* Ag9In2Sn (space group P2/m, no. 10): r2SCAN cell volume per atom 18.5 Å^3/atom
* Mg3SeTe2 (space group P3m1, no. 156), (0001) in-plane biaxial strain of +1%: BLYP cell volume per atom 33.5 Å^3/atom
* Cd3S2Se (space group P3m1, no. 156): PBEsol cell volume per atom 25.9 Å^3/atom
* AgTaS3 (space group R3c): r2SCAN cell volume per atom 20.4 Å^3/atom [measured: AgTaS3 (Cmc21): volume 18.39 Å³/atom (diffraction)]
* matlockite (PbFCl): PBE cell volume per atom 21.1 Å^3/atom [measured: volume 20.31 Å³/atom (diffraction)]
* BeCd3S2Se2 (space group P3m1, no. 156), (11-20) in-plane biaxial strain of -0.5%: PET-OMAD-S (machine-learned potential) cell volume per atom 23.5 Å^3/atom
* GeSi3O8 (space group C2, no. 5), -1.2% uniaxial strain parallel to [010]: PBEsol cell volume per atom 14.6 Å^3/atom
* gallium(II) sulfide (space group P-6m2, no. 187), (0001) in-plane biaxial strain of +3%: r2SCAN+D3(BJ) cell volume per atom 22.5 Å^3/atom [measured: unstrained GaS (P63/mmc): volume 21.57 Å³/atom (diffraction)]
* HfVO4 (space group R-3m, no. 166): PBEsol cell volume per atom 9.6 Å^3/atom
* Zn3SSe2 (space group I-4m2, no. 119): PBEsol cell volume per atom 21.3 Å^3/atom
* MgCu4Sn (space group F-43m), -2% uniaxial strain along [110]: PBEsol cell volume per atom 14.0 Å^3/atom
* CaPd2Ge2 (space group I4/mmm, no. 139): PBE cell volume per atom 19.3 Å^3/atom